First-principles data

| Formula | Symmetry | System | Functional | Remark | Calculated smallest direct gap [eV] | experiment |
|---|---|---|---|---|---|---|
| tetragonal germania | - | +0.75% biaxial strain in the (110) plane | HSE06@PBE | - | 2.760 | unstrained GeO2 (rutile, P42/mnm): band gap 4.68 eV (10 K, optical absorption) |
| hexagonal MgZnSe2 | P63mc | - | RPBE+D3 | - | 1.724 | - |
| SnGeSe2 | Pmn21 | - | GW (G0W0 from PBEsol) | - | 1.176 | - |
| rhombohedral CsLiNb2S6 | R32 | - | PBE0@PBE | doubtful: the gap is so narrow that the bands may be crossed or inverted | 0.030 | - |
| orthorhombic GeSi2O6 | C222 | - | HSE06@PBE | - | 6.712 | - |
| hexagonal WMoTe4 | P-6m2 | +0.8% uniaxial strain along [1-100] | vdW-DF-cx | - | 0.888 | - |
| monoclinic InGa4AlN6 | Cm | +2% biaxial strain in the (010) plane, other dimensions held | HSE06@PBE | - | 2.424 | - |
| cubic MgZnRh4O8 | F-43m | - | HSE06@PBE | - | 2.541 | - |
| trigonal Zn2SeTe | P3m1 | at 8 GPa | revPBE | - | 0.855 | ZnSe0.5Te0.5 (alloy, F-43m) at ambient pressure: band gap 2.3 eV |
| tetragonal Cs2RbF3 | I4/mmm | - | HSE06@PBE | - | 7.390 | - |
| rhombohedral LN | R-3 | on the lattice of LiAsO3 | vdW-DF-cx | - | 3.708 | unstrained LiNbO3 (R3c): smallest direct gap 3.8 eV (single crystal, optical absorption) |
| tetragonal strontium bromide | P42/mnm | - | DFT (r2SCAN) | - | 5.107 | - |